Computed values

PET-OMAD-S (machine-learned potential) gives the hafnium titanium boride HfTi$_3$B$_8$ in P6/mmm, #191 a modulus of rigidity (Hill average) of 232.6 GPa, a Hill-averaged Young's modulus of 518.4 GPa, an elastic stiffness c11 of 588.4 GPa, an elastic stiffness c12 of 41.11 GPa, an elastic stiffness c13 of 93.85 GPa and an elastic stiffness c33 of 399.1 GPa.

PBEsol gives TaIrCo2 in P4/mmm a softest optical mode frequency at q = 0 (negative if unstable) of 127.7 cm⁻¹, a phonon-limited basal-plane resistivity at 300 K of 13.90 uOhm cm, a c-axis resistivity due to electron-phonon scattering at 300 K of 10.90 uOhm cm, an electron-phonon mass enhancement parameter λ of 0.229 and an electronic mean free path ℓ at 300 K of 9.466 nm.

PET-OMat-S (machine-learned potential) gives the niobium vanadium carbide NbVC$_2$ in P-6m2, #187 a modulus of rigidity (Hill average) of 73.60 GPa, a Hill-averaged Young's modulus of 198.9 GPa and a Voigt-Reuss-Hill Poisson ratio ν$_{VRH}$ of 0.351.

PBE+D3(BJ) predicts that antiperovskite K$_3$AuO has a volume of 28.3 Å3/atom. As measured, it has a volume of 28.78 Å³/atom (diffraction).

PBE+rVV10L predicts that rock salt LaP in Fm-3m, #225 (under 4 GPa) (remark: doubtful) has a D(E) averaged from about 0.2 eV below to about 0.2 eV above E$_F$ of 0.116 states/eV per atom.

PBEsol gives BeZnSeTe in R3m, #160 (+3% axial strain in the [0001] direction) a polycrystalline shear wave velocity of 2.568 km s⁻¹ and a θ$_D$^el of 300.7 K.

LDA predicts that antifluorite Rb$_2$Se in Fm-3m, #225 ((001)-plane biaxial strain: +0.75%) has a volume of 40.2 Å3/atom. Experimentally, unstrained Rb2Se (Fm-3m) has a volume of 42.97 Å³/atom (diffraction).

PBEsol gives the thallium gallium selenide TlGaSe$_2$ in I4/mcm, #140 a modulus of rigidity (Hill average) of 16.35 GPa, a Hill-averaged Young's modulus of 42.10 GPa, an elastic stiffness c11 of 49.59 GPa, an elastic stiffness c12 of 20.83 GPa, an elastic stiffness c13 of 18.23 GPa and an elastic stiffness c33 of 91.97 GPa.

PBEsol predicts that RbKMg2F6 in Fm-3m has a modulus of rigidity (Hill average) of 47.26 GPa, a Hill-averaged Young's modulus of 116.9 GPa, a highest zone-center phonon frequency of the computed cell of 476.5 cm⁻¹, an energy of mixing ΔE$_{mix}$ (reference states: KMgF$_3$ and RbMgF$_3$, both in space group Pm-3m) of 1.948 meV/atom, a Voigt-Reuss-Hill Poisson ratio ν$_{VRH}$ of 0.237 and a polycrystalline longitudinal sound velocity of 6.113 km s⁻¹.

PBE predicts that rock salt ScBi has a formation energy from the elements of -0.68 eV/atom.

MS2 predicts that rutile SnO$_2$ in P4$_2$/mnm, #136 ((001) biaxial strain, ε$_∥$ = -1.5%, ε$_⊥$ = 0) has a hole conductivity effective mass (directional harmonic mean) of 1.392 m₀.

r²SCAN gives TiRhAl2 in P-6m2 a D(E) averaged from about 0.2 eV below to about 0.2 eV above E$_F$ of 0.741 states/eV per atom, an average electron speed at the Fermi level of 3.625 10⁵ m/s, a modulus of rigidity (Hill average) of 77.78 GPa, a Hill-averaged Young's modulus of 196.7 GPa, an elastic stiffness c11 of 208.2 GPa and an elastic stiffness c12 of 78.18 GPa.

r²SCAN gives L12 MgAg$_3$ in Pm-3m, #221 a theoretical VBM–CBM gap of 0.00 eV.

PET-OMat-S (machine-learned potential) gives Mg$_2$HgSSe$_2$ in I-4m2, #119 a formation energy from the elements of -0.93 eV/atom.

PET-OMAD-S (machine-learned potential) predicts that akimotoite (MgSiO$_3$) in R-3, #148 (under 3 GPa) has a modulus of rigidity (Hill average) of 130.0 GPa, a Hill-averaged Young's modulus of 323.5 GPa, an elastic stiffness c11 of 445.2 GPa, an elastic stiffness c12 of 151.8 GPa, an elastic stiffness c13 of 89.72 GPa and an elastic stiffness c33 of 365.3 GPa. When MgSiO3 (R-3) at ambient pressure is measured, the shear modulus is 132 GPa (single crystal, Brillouin spectroscopy at room conditions). When MgSiO3 (ilmenite structure, R-3) at ambient pressure is measured, the C11 is 472 GPa (298 K), the C13 is 70 GPa (298 K) and the C33 is 382 GPa (298 K). When MgSiO3 (ilmenite, R-3) at ambient pressure is measured, the C12 is 168 GPa (single crystal). When MgSiO3 (phase not stated) at ambient pressure is measured, the Young's modulus is 90 GPa (ceramic).

PBE gives GaAl$_2$PAs$_2$ in I-4m2, #119 (remark: without LO-TO splitting) a maximum zone-center phonon frequency (no LO-TO splitting) of 408 cm⁻¹.

PBE+D3(BJ) predicts that the cadmium telluride CdTe ((001) biaxial strain, ε$_∥$ = +1.5%, ε$_⊥$ = 0) has a hole conductivity effective mass (directional harmonic mean) of 0.145 m₀. Experimentally, unstrained CdTe (F-43m) has a hole mass of 0.63 m_e.

PBE gives B1 RbH a volume of 27.7 Å3/atom. In the lab, it shows a volume of 27.35 Å³/atom (298 K, diffraction).

HSEsol predicts that fluorite CdF$_2$ in Fm-3m, #225 has a theoretical VBM–CBM gap of 5.03 eV. Measurements on CdF2 (Fm-3m) find a band gap of 8.0 eV (cubic fluorite).

PBE gives TaGa3 in I4/mmm (-1.2% biaxial strain in the (001) plane) a volume of 15.9 Å3/atom. Experiment gives unstrained TaGa3 (I4/mmm) a volume of 16.05 Å³/atom (diffraction).

GLLB-SC predicts that rock salt SrO in Fm-3m, #225 ((111)-plane biaxial strain: +0.5%) (remark: doubtful) has a hole conductivity effective mass (directional harmonic mean) of 1.177 m₀.

BLYP gives δ′-NbN in P6$_3$/mmc, #194 a D(E) averaged from about 0.2 eV below to about 0.2 eV above E$_F$ of 0.216 states/eV per atom and an average electron speed at the Fermi level of 4.113 10⁵ m/s.

r2SCAN+SOC gives TiTaAg₂ in P6̄m2 (constrained to the TiTaCu₂ lattice) a D(E) averaged from about 0.2 eV below to about 0.2 eV above E$_F$ of 0.905 states/eV per atom.

r²SCAN gives the hafnium tantalum carbide HfTaC in P3m1, #156 a softest optical mode frequency at q = 0 (negative if unstable) of 107.9 cm⁻¹.

PET-OMAD-S (machine-learned potential) predicts that the Cu-Rh compound CuRh in P4/mmm, #123 has a polycrystalline shear wave velocity of 2.549 km s⁻¹ and a θ$_D$^el of 367.3 K.

SevenNet-l3i5 (machine-learned potential) predicts that the W-Re compound W$_3$Re$_2$ in R-3m, #166 has a bulk modulus of 339 GPa.

HSE06 gives rock salt CaTe a theoretical E$_g$^dir of 3.499 eV.

PBEsol gives hcp Sc a D(E) averaged from about 0.2 eV below to about 0.2 eV above E$_F$ of 1.916 states/eV per atom, an average electron speed at the Fermi level of 2.446 10⁵ m/s, a modulus of rigidity (Hill average) of 34.44 GPa, a Hill-averaged Young's modulus of 86.10 GPa, an elastic stiffness c11 of 107.1 GPa and an elastic stiffness c12 of 38.97 GPa. In experiments on it, the shear modulus is 29.1 GPa (CRC handbook value), the Young's modulus is 74.4 GPa (hexagonal), the C11 is 99.3 GPa (α, hcp, 300 K) and the C12 is 39.7 GPa (single crystal).

PBEsol predicts that AlB$_2$P$_3$ in I-4m2, #119 has a D$_{calc}$ of 2.761 g/cm3, an average nearest-neighbour interatomic distance of 2.054 Å, a unit cell dimension a of 3.370 Å, a cell parameter along the c axis of 14.99 Å and a first-shell ⟨d⟩ at the P site of 2.009 Å.

PBEsol gives fluorite-type SrF$_2$ (under 5 GPa) a CBM effective mass of 0.51 m₀.

PBEsol gives rock salt SrS (under 3 GPa) a Voigt-Reuss-Hill Poisson ratio ν$_{VRH}$ of 0.258, a polycrystalline longitudinal sound velocity of 5.459 km s⁻¹, a polycrystalline shear wave velocity of 3.118 km s⁻¹ and a θ$_D$^el of 351.0 K.

PBEsol predicts that the scandium indium nitride ScInN$_2$ in R3m, #160 ((0001)-plane biaxial strain: -0.8%) has a unit cell dimension a of 3.459 Å, a cell parameter along the c axis of 16.98 Å, a D$_{calc}$ of 5.316 g/cm3, an average nearest-neighbour interatomic distance of 2.098 Å, a shortest bond length from N to its first coordination sphere of 2.075 Å and a longest N–X distance (X = first-shell neighbor) of 2.167 Å.